RPBE run on Al3PAs2 [P3m1] finished: volume = 23.1 Å³/atom
LAK run on trigonal TiZrS2Se2 [P3m1], -3% biaxial strain in the (0001) plane, other dimensions held finished: theoretical band gap = 0.00 eV
r2SCAN run on trigonal MnPdFe2 [P3m1], +1% biaxial strain in the (0001) plane (remark: not the ground state) finished: net moment = 2.35 μB/atom
MACE-MPA-0 (machine-learned potential) run on Sr2TiMnO6 [Fm-3m] (remark: not the ground state) finished: volume = 11.9 Å³/atom
PBEsol run on zincblende CdS finished: lattice constant a = 5.817 Å, density = 4.875 g/cm³, mean distance to the nearest neighbour = 2.519 Å; vs expt.: a = 5.818 Å, density 4.87 g/cm³ (hawleyite, calculated from X-ray cell)
PET-MAD-S 1.6 (machine-learned potential) run on monoclinic RuOsAs4 [P2/m], +1.5% uniaxial strain along [001] finished: volume = 17.3 Å³/atom
SevenNet-l3i5 (machine-learned potential) run on tetragonal Zn3Cr2Li3 [P4mm] (remark: doubtful: it relaxed to a cell whose proportions differ from the given one's by over 8%) finished: volume = 15.2 Å³/atom
PBE run on monoclinic Pb6TeS2Se3 [Cm] finished: energy of formation = -0.48 eV/atom
PBE run on orthorhombic Ga2InSb3 [Imm2] finished: energy of formation = -0.14 eV/atom
revPBE run on L10 IrV, +1.5% biaxial strain in the (001) plane finished: volume = 14.3 Å³/atom; vs expt.: unstrained IrV (P4/mmm): volume 14.00 Å³/atom (diffraction)
PBEsol run on TiPO4 [Cmcm], +0.5% biaxial strain in the (010) plane finished: volume = 10.7 Å³/atom; vs expt.: unstrained TiPO4 (Cmcm): volume 11.09 Å³/atom (diffraction)
r2SCAN+D4 run on rhombohedral Ga2In3P3As2 [R3m], at 2 GPa finished: volume = 23.7 Å³/atom